Computed values

[r2SCAN meta-GGA] NbFeRuAl (P4/nmm), (100) surface, no spin: surface energy σ = 2.85 J m⁻²
[r2SCAN+U] Li2Ni3TiO8 (P212121, orthorhombic): calculated energy band gap = 0.71 eV
[Boltzmann equation in r2SCAN+rVV10] CsAgIn2Te4 (P3121, trigonal): fraction of the phonon thermal conductivity carried by interband tunneling at 300 K (r2SCAN BTE) = 19.39 %, anisotropy factor κ_lat(max)/κ_lat(min) at T = 300 K from the BTE with the r2SCAN meta-GGA = 1.10, smallest eigenvalue of the κL tensor at 300 K (r2SCAN-BTE) = 0.57 W/mK, average frequency-normalised phonon linewidth at 300 K (Boltzmann transport, r2SCAN) = 3.80 %, average lattice thermal conductivity at 300 K (r2SCAN+rVV10) = 0.61 W/mK
[r2SCAN meta-GGA] TiMoRe2 (I4/mmm, tetragonal): theoretical density = 14.23 g/cm3, E_compound − E_competing phases = -25 meV/atom, cohesive energy (E_coh) = 6.68 eV per atom, density of states at the Fermi level = 0.32 per eV per atom
[r2SCAN meta-GGA] Fe2Ge (P-62m): largest atom-resolved magnetic moment = 2.65 μ_B, magnetic polarization J = 1.38 T, spin polarization ratio at the Fermi energy (absolute value) = 54 %, ferromagnetic stabilization energy relative to the lowest competing magnetic order = 12 meV per magnetic atom
[HSE06 hybrid DFT] PbGeTe2 (R3m, rhombohedral): calculated minimum direct energy gap = 0.97 eV
[r2SCAN+rVV10] Mg2ScS3 (P63/mmc): elastic shear modulus = 60 GPa, E = 146 GPa
[r2SCAN+U] MgNiO2(111) (P42/mmc, tetragonal): surface energy σ = 3.13 J m⁻²
[r2SCAN meta-GGA] NaSc4B4O2N (P-3m1, trigonal): atomic volume = 10.8 Å³/atom
[an optimally tuned hybrid with spin-orbit coupling] triclinic BiTaO4: calculated energy band gap = 4.04 eV; vs expt.: band gap 3.06 eV (powder, UV-vis diffuse reflectance)
[r2SCAN+rVV10] Cd4BeTe5 (I-4, tetragonal): κ_lat along the a axis at 300 K from the phonon Boltzmann equation in r2SCAN = 3.84 W/mK, lattice contribution to the thermal conductivity along b at 300 K (Boltzmann transport, r2SCAN meta-GGA) = 3.84 W/mK, c-axis lattice thermal conductivity at 300 K from the Boltzmann transport equation with r2SCAN = 3.25 W/mK, mean free path above which phonons carry half of the heat at 300 K (Boltzmann transport, r²SCAN) = 185.9 nm, κL (avg., isotopically pure, 300 K, r2SCAN-BTE) = 3.68 W/mK, r2SCAN BTE 4ph share of heat-carrying phonon scattering at T = 300 K = 17.8 %
[HSE06+D3] BaCuAuO4 (C2/m, monoclinic): calculated energy band gap = 2.29 eV